1. trigonal Np2N2Se in P-3m1: r²SCAN magnetization M 0.00 μB/atom
2. rhombohedral Ti3Hg2C2 in R-3m: r²SCAN magnetization M 0.00 μB/atom
3. hexagonal PrRu3B2 in P6/mmm: r²SCAN formation enthalpy -0.43 eV atom⁻¹
4. montroydite (HgO): r²SCAN volume per atom 16.7 Å3/atom; vs lab value: volume 16.07 Å³/atom (diffraction)
5. β-MnO2 in P42/mnm: r²SCAN crystallographic density Dx 5.25 g/cc, energy relative to the most stable decomposition products -98 meV atom⁻¹, atomization energy per atom 4.98 eV atom⁻¹; vs lab value: density 5.026 g/cm³ (pyrolusite, given as specific gravity), cohesive energy 4.4716 eV per atom (tetragonal, 0 K)
6. dimer-reconstructed HO–Si(NH)–O–Si–CN surface (strain: +1.5%): PBE strain plus steric repulsion energy 0.48 eV per dimer
7. L12 ScPt3 in Pm-3m, (110) surface: r²SCAN+rVV10 surface energy σ 2.58 J m-2
8. 20 µm of 3C-BP, doped to 3e15 cm⁻³: Band-to-band tunnelling model with HSE06 gap and PBE momentum matrix elements (remark: an upper limit) log₁₀ tunnelling current density at breakdown -20 A/cm²
9. tetragonal ordered Na0.5Li1.5O in P-4m2: r²SCAN crystallographic density Dx 2.17 g/cc, energy relative to the most stable decomposition products 109 meV atom⁻¹
10. cubic Sc3AgN in Pm-3m: r²SCAN volume per atom 17.3 Å3/atom
11. orthorhombic LaIn2(112) surface in Imma: r²SCAN+rVV10 surface energy σ 0.95 J m-2
12. RbKPtGe in P3m1, (10-10) surface: r²SCAN+rVV10 surface energy σ 0.30 J m-2
13. NbN on nitride planes Al·Al·Al·Al·Al·Al·Al·In·Al·Al·Al·Al·Al on GaN at +0% strain, In in channel plane 3: PBE (remark: planes in order from the GaN) 2DEG density 17.8 10¹²/cm², minimum nitride-plane buckling Δz_min 0.57 Å, 2DEG depth 5.88 Å
14. cubic BaTi2Al20 in Fd-3m: r²SCAN volume per atom 17.4 Å3/atom
15. monoclinic Ba2Mg(O2)3 in C2/c: r²SCAN+rVV10 formation enthalpy -1.97 eV atom⁻¹
16. orthorhombic NaVO2(OH)2 in Pbcn: r²SCAN self-trapping energy EST for electrons 1.54 eV, electron polaron level below the CBM 2.74 eV, depth of the small electron polaron state localised on vanadium 2.74 eV